First-principles data

DFT-r2SCAN predicts that GaHfCo₂ (space group P4/mmm) has a V/N of 13.4 A^3/atom. DFT-HSE06 predicts that AlInPSb (space group Pmm2) has a density ρ of 4.520 g/cm^3, a nearest-neighbor distance averaged over all atoms of 2.566 Å, a lattice constant a of 4.234 Å, a b of 4.265 Å, a lattice parameter c of 11.98 Å and an average P-site bond length (4 nearest neighbors) of 2.483 Å. PBEsol+SOC gives YPd2Sn (space group Fm-3m) (at 5 GPa) a density of states N(E) averaged over approximately EF ± 0.2 eV of 0.510 states/eV per atom and a ⟨vF⟩ of 5.023 10⁵ m/s. PET-MAD-S 1.6 (machine-learned potential) gives GaRh₇ (space group Fm3̄m) a V/N of 13.7 A^3/atom. DFT-HSE06 gives Hg₂Cd₅S₆Se (space group Imm2) (uniaxially strained by -1% along [100]) a lattice constant a of 4.154 Å, a b of 4.194 Å, a lattice parameter c of 41.82 Å, a density ρ of 5.627 g/cm^3, a nearest-neighbor distance averaged over all atoms of 2.558 Å and a minimum first-shell distance around Se of 2.638 Å. v2-sregTM gives SnGe2C (space group R3m) a calculated Eg of 0.00 eV. DFT-PBEsol gives PbPt₁₀Ge (space group P1̄) a V/N of 15.8 A^3/atom. PET-OMAD-S (machine-learned potential) gives ZnAgCd₂ (space group Pm) a V/N of 17.8 A^3/atom. r2SCAN+D3(BJ) gives ScFBrI (space group R3m) a lowest q = 0 optical phonon frequency ν_opt (minus sign if imaginary) of 80.92 1/cm. r2SCAN+rVV10 predicts that ordered Sn₀.₆Ge₀.₄S₂ (space group P3̄m1) (-1.6% (0001) biaxial strain) has a calculated lowest direct bandgap of 1.294 eV. DFT-HSE06 predicts that Mg2STe (space group P3m1) (+1.5% biaxial strain in the (0001) plane) has a calculated lowest direct bandgap of 2.438 eV, an elastic strain energy of 3.007 meV per atom and a ⟨σ∥⟩ (tension positive) of 1.108 GPa. DFT-r2SCAN gives InTlSeCl₆ (space group I4̄) (uniaxially strained by -2.4% along [001]) a mean transverse strain ε_trans of 0.887 %. DFT-r2SCAN predicts that Al₈P₃As₄Sb (space group Pm) (remark: without LO-TO splitting) has a highest phonon wavenumber at q = 0 (without LO–TO splitting) of 446 1/cm. Experiment gives Y2C (R-3m) a volume of 22.71 Å³/atom (diffraction). PET-OMat-S (machine-learned potential) gives Y2C (space group P-3m1) a V/N of 23.2 A^3/atom. DFT-HSE06 gives Au3CoNi2O6 (space group C2/m) (remark: not the ground state) a net magnetization of 0.32 μB/atom. DFT-r2SCAN predicts that CsFrAt₂ (space group P4/mmm) (+0.8% (001) biaxial strain) has an elastic strain energy of 0.506 meV per atom and a ⟨σ∥⟩ (tension positive) of 0.186 GPa. DFT-r2SCAN predicts that AlIn₂BAs₄ (space group Amm2) has a lowest q = 0 optical phonon frequency ν_opt (minus sign if imaginary) of 48.21 1/cm. DFT-PBEsol gives AuScBaTe₃ (space group P2₁/m) (remark: doubtful) a lattice parameter c of 10.04 Å. BEEF-vdW predicts that Zr3S5Te (space group P3m1) (+3% uniaxial strain along [11-20]) has a density of states N(E) averaged over approximately EF ± 0.2 eV of 0.234 states/eV per atom, an elastic strain energy of 6.695 meV per atom and a uniaxial tensile stress (negative in compression) of 2.817 GPa. r2SCAN+D3(BJ) gives TiHf3SSe7 (space group P3m1) a V/N of 24.1 A^3/atom. rev-vdW-DF2 predicts that GaPSiS (space group P3m1) has an incompressibility of 37 GPa. In experiments on KZnF3 (Pm-3m), the refractive index is 1.53 (at 589 nm). G0W0+BSE predicts that perovskite KZnF3 (space group Pm-3m) has a binding energy of the lowest Q = 0 exciton of 1.273 eV, a lowest optically allowed excitonic transition energy of 8.645 eV and a n at 589 nm including e–h interaction of 1.503. WC predicts that Cu₂Sc₂Ba₃O₅Se₂ (space group I4/mmm) has a V/N of 17.0 A^3/atom. DFT-r2SCAN gives CaMg₃ (space group Pm3̄m) a lowest q = 0 optical phonon frequency ν_opt (minus sign if imaginary) of 143.3 1/cm, a λe-ph of 0.315 and an average distance an electron travels between collisions at 300 K of 13.43 nm. As measured, Ga2S3 (Cc) has a volume of 21.34 Å³/atom (294 K, diffraction). PET-OMAD-S (machine-learned potential) predicts that monoclinic Ga2S3 (space group Cc) has a V/N of 21.3 A^3/atom. r2SCAN+rVV10 predicts that Co₂TaB₄ (space group Immm) has a V/N of 8.3 A^3/atom. PET-MAD-S 1.6 (machine-learned potential) predicts that titanium monosilicide (space group P4/mmm) (at the lattice parameters of TiAl) has a lowest q = 0 optical phonon frequency ν_opt (minus sign if imaginary) of 172.0 1/cm. DFT-HSE06 predicts that InHgRbF₆ (space group P312) (remark: without LO-TO splitting) has a highest phonon wavenumber at q = 0 (without LO–TO splitting) of 472 1/cm. r2SCAN+D3(BJ) gives W₂TiO₈ (space group P3̄m1) (at the lattice parameters of HfW₂O₈) a calculated lowest direct bandgap of 2.852 eV. Experimentally, unstrained SrZnO2 (Pnma) has a volume of 13.90 Å³/atom (diffraction). vdW-DF predicts that SrZnO2 (space group R-3m) (+1% biaxial strain in the (10-10) plane) has a V/N of 20.1 A^3/atom. DFT-PBEsol gives ordered Mg₀.₅Hg₀.₅Se (space group P4/mmm) a density of states N(E) averaged over approximately EF ± 0.4 eV of 0.234 states/eV per atom, a highest zone-center phonon frequency of the computed cell of 182.5 1/cm and a formation energy referenced to the Fm3̄m phases of MgSe and HgSe of 31.47 meV per atom. DFT-PBEsol gives AgLaOSe (space group P4/nmm) a θD from the mean sound velocity of 283.0 K.